DFT results

Sc2Ag2AlIn (space group Pm) | HISS | computed E_gap: 0.00 eV
sodium cadmium tin sulfide Na2CdSnS4 (space group I-4) | hybrid DFT (HSE06) | computed E_gap: 3.02 eV
Ruddlesden-Popper Ba2ZrO4 (space group I4/mmm) | RS-DDH | computed E_gap: 5.31 eV
Mo4Si2CN (space group P-3m1), on the lattice of Ti4Si2CN | r2SCAN+SOC | computed E_gap: 0.00 eV
alpha-quartz GeO2 (space group P3121), +3% biaxial strain in the (0001) plane | hybrid DFT (HSE06) | computed E_gap: 5.35 eV; vs measured: unstrained GeO2 (hexagonal, quartz type, P3121): band gap 6.6 eV
rubidium tin phosphide Rb4SnP2 (space group R-3m) | HSEsol | computed E_gap: 0.00 eV
magnesium bismuth oxide MgBiO3 (space group R-3), +2% biaxial strain in the (10-10) plane | hybrid DFT (HSE06) | computed E_gap: 1.77 eV
La-Au-Zn compound LaAu2Zn2 (space group I4/mmm), +1.5% uniaxial strain along [001], other dimensions held | r2SCAN-L | computed E_gap: 0.00 eV
TiGeSi2O8 (space group Immm), +0.8% biaxial strain in the (001) plane | DSH | computed E_gap: 4.95 eV
Ti-Pt-Pd-Ga compound Ti2PtPdGa2 (space group P-6m2), at 16 GPa | hybrid DFT (HSE06) | computed E_gap: 0.00 eV
Ba2LuPO6 (space group Fm-3m), on the lattice of Ba2LuSbO6 | SCAN | computed E_gap: 3.25 eV
beryllium magnesium telluride BeMg3Te4 (space group I-42m) | TASK | computed E_gap: 3.93 eV
Cu2InGaSe4 (space group I-4) | rVV10 | computed E_gap: 0.00 eV
Na2Au2Ba2Te3Se (space group P1) | DFT (PBEsol) | computed E_gap: 1.70 eV
ordered Zr0.5Ti0.5O2 (space group Pc) | TASK | computed E_gap: 3.81 eV; vs measured: Zr0.5Ti0.5O2 (alloy, Pbcn): band gap 3.65 eV (diffuse reflectance at room temperature)
potassium sodium phosphide K2NaP (space group F-43m) | PBE0-1/3 | computed E_gap: 2.79 eV
Ba6Bi3IBr2 (space group C2/m) | ωB97X | computed E_gap: 5.08 eV
Sn2PbGeSe2Te2 (space group Pm) | DFT-LDA (remark: doubtful: the gap is so narrow that the bands may be crossed or inverted) | computed E_gap: 0.14 eV
cubic Ca2Sn, +1% uniaxial strain along [001] | DD-RSH-CAM | computed E_gap: 0.97 eV; vs measured: unstrained Ca2Sn (PbCl2 type, Pnma): band gap 0.9 eV
lithium sodium bismuth bromide LiNa2BiBr6 (space group R3) | hybrid DFT (HSE06) | computed E_gap: 4.31 eV
HfSi3C4 (space group P-4m2) | GLLB-SC | computed E_gap: 1.50 eV
CSi5 (space group Cmc21) | hybrid DFT (HSE06) | computed E_gap: 0.00 eV
ordered Ge0.5Si0.5C (space group R3m), at 10 GPa | r2SCAN+D3(BJ) | computed E_gap: 0.42 eV
O1-NiO2 (space group P-3m1), +2.4% shear strain between [1-100] and [0001] | PBEsol+DMFT | computed E_gap: 1.14 eV
ordered Mg0.4Zn0.6O (space group Cm), on the lattice of Cd2Zn3O5 | DFT (PBEsol) | computed E_gap: 1.21 eV; vs measured: Mg0.4Zn0.6O (alloy, wurtzite, P63mc): optical gap 4.35 eV (film, 298 K, direct-gap plot, excitonic edge, barrier layer, optical transmittance)
strontium cadmium oxide Sr2CdO3 (space group Immm) | DFT (r2SCAN) | computed E_gap: 2.38 eV
Heusler-type Mn3Si, -1.2% uniaxial strain along [001] | PBEsol+DMFT | computed E_gap: 0.00 eV; vs measured: unstrained Mn3Si (Fm-3m): band gap 0 eV (metallic, no gap)
In3Al3NP5 (space group P3m1), at 1.5 GPa | N12 | computed E_gap: 0.00 eV
Sr-Pt-Pd compound Sr2PtPd3 (space group R-3m), -0.8% biaxial strain in the (10-10) plane | hybrid DFT (HSE06) | computed E_gap: 0.00 eV
barium lanthanum ruthenium oxide Ba2LaRuO6 (space group R-3), +1.5% biaxial strain in the (0001) plane, other dimensions held | GW (G0W0 from r2SCAN) (remark: not the ground state) | computed E_gap: 1.88 eV
Cd2Zn5S5Te2 (space group R3m) | hybrid DFT (HSE06) | computed E_gap: 1.03 eV
magnesium lead tin telluride MgPb3SnTe5 (space group R3m) | B3LYP | computed E_gap: 1.47 eV